According to DFT-PBEsol, C substituting for N (site 1 of 3) in InGa5N3As3 (P3m1) (1 in 12) (remark: doubtful) has a net spin moment of the cell of 0.302 μB and a largest spin moment on one atom of 0.025 μB. At the DFT-PBEsol level, a neutral Ti-site vacancy (site 2 of 2) in AlGaCu₂Co₂Ti₂ (P-4m2) (vs. pure elements, 32 atoms/cell) shows a formation energy of 1.3 eV. According to DFT-PBEsol, Zn₆Ni₅Co(010) (Cmmm) (11.6 Å thick) has a work function of 4.6 eV. According to SCAN+rVV10, a neutral P-on-C antisite (next to 3 Ti and 3 V) in Ti3VC2P2 (P3m1) (32-atom cell) has a density of states within about 0.4 eV of the Fermi level of 0.381 states/eV per atom. At the vdW-DF2 level, TiSi(010) (Cmcm) (18.6 Å thick) shows a density of states within about 0.2 eV of the Fermi level of 0.742 states/eV per atom. According to HSEsol, Zn₂GeTe₄(101) (I-42m) (10.6 Å thick) has a computed band gap of 1.7 eV. At the DFT (r2SCAN) level, Sc substituting for V (site 1 of 3) in V5S8 (C2/m) (1 in 10) shows a density of states within about 0.4 eV of the Fermi level of 0.441 states/eV per atom, a spin polarisation near the Fermi level of 4.90 %, a net spin moment of the cell of 10.09 μB and a largest spin moment on one atom of 1.786 μB. According to mBEEF, a neutral Sn-site vacancy in PMCA SnZnCu₂S₄ (vs. pure elements, 32 atoms/cell) (remark: doubtful: it includes the strain energy of another functional's geometry) has a formation energy of 3.3 eV. According to r²SCAN+SOC, GaCuPt₄(110) (C2/m) (10.8 Å thick) has a work function of 4.9 eV. According to DFT-PBEsol, an Ag substitutional on Hg (next to 2 Se and 2 Te) in Hg₂CdSeTe₂ (C2) (sublattice concentration 1/10) has a computed gap between filled and empty levels of 0.000 eV. According to hybrid DFT (HSE06), SiGeO₄ (I-4) (remark: doubtful: two programs disagree under PBEsol) has an extinction coefficient at 193 nm of 0.000. According to DFT (r2SCAN), a neutral In vacancy (site 2 of 7) in In7GaPAs7 (P1) (32-atom cell) has a mean outward shift of the defect site's first shell of neighbours of -0.267 Å and a largest shift of a host atom of 0.314 Å. At the DFT (r2SCAN) level, a (010) film of InNb₂Ti₂ (thickness ≈ 11 Å, indices referred to the ordered cell, Ga substituted for the outermost In) (remark: doubtful) shows a magnetic moment of 0.2 μB per atom. At the DFT (r2SCAN) level, the (001) surface of NbPtAu (Cmcm) (11.6 Å film) shows a work function of 4.9 eV. According to DFT (r2SCAN), a (110) film of PtFeSc₂ (about 11 Å thick, with cobalt in place of the outermost iron) has a work function of 3.9 eV. According to hybrid DFT (HSE06), Bi₂CoTi₄(101) (I4/mcm) (4.4 Å thick) (remark: doubtful) has a computed band gap of 0.3 eV. According to BEEF-vdW, a sheet of SnGeTe₃ (P-31m) (2L) has a density of states within about 0.2 eV of the Fermi level of 0.458 states/eV per atom. At the DFT (r2SCAN) level, AmI₂(001) (P2₁/c) (7.6 Å thick) shows an ionization energy of 4.3 eV. According to HSE12, Al₃Ni₂Mn(110) (P4/mmm) (5.9 Å thick) has a density of states within about 0.2 eV of the Fermi level of 0.257 states/eV per atom, a spin polarisation near the Fermi level of -17.39 % and a largest spin moment on one atom of 4.091 μB. According to hybrid DFT (HSE06), a K substitutional on Sr in TaMgSrBaO₆ (F-43m) (sublattice concentration 1/4) has a substitution energy of 5.2 eV. At the DFT (r2SCAN) level, Ti₄CO(110) (I4₁md) (4.9 Å thick) shows a density of states within about 0.2 eV of the Fermi level of 1.127 states/eV per atom. At the hybrid DFT (HSE06) level, AlRbO₂ (I-42d) shows a lattice constant a of 5.605 Å, a lattice constant c of 7.910 Å, a density of 3.861 g/cm³, a mean distance to the nearest neighbour of 2.059 Å and a shortest distance between two atoms of 1.757 Å. According to DD-r²SCANH, BiMg₂PO₆ (Cmcm) has a computed band gap of 6.4 eV. At the GAM level, LiNaTe(010) (Pnma) (6.8 Å thick) shows a surface energy of 0.3 J/m². At the DFT-PBEsol level, HfSi₂C₃ (Imm2) shows a bulk modulus of 191 GPa. At the HSE06+D3 level, ZrGeSeTe₃ (Cmc2₁) shows a volume of 29 Å³ per atom. At the r²SCAN+rVV10 level, a Ni substitutional on Zn (site 2 of 3) in Sn₃AlZn₄Ba₂ (C222) (sublattice concentration 1/12) shows a density of states within about 0.4 eV of the Fermi level of 0.344 states/eV per atom. At the DFT (LDA) level, a (110) film of SnCaSr (thickness t ≈ 11 Å) shows an ionization energy of 3.4 eV. At the MACE-MPA-0 (machine-learned potential) level, Pt₃Cr (P6₃/mmc) shows a volume of 15 Å³ per atom. When Pt3Cr (Pm-3m) is measured, the volume is 14.52 Å³/atom (diffraction). At the DFT (r2SCAN) level, SrTeO₄ (I4₁/a) shows a computed widest gap near the Fermi level of 3.120 eV and a computed gap between filled and empty levels of 3.120 eV. According to DFT (LDA), Sn₃AgCu₂Sb₃ (R3) has a computed band gap of 0.0 eV. According to r²SCAN+SOC, a Hf substitutional on Ta in CrB-type TaB (sublattice concentration 1/14) (remark: doubtful: it includes the strain energy of another functional's geometry) has a substitution energy of 0.1 eV.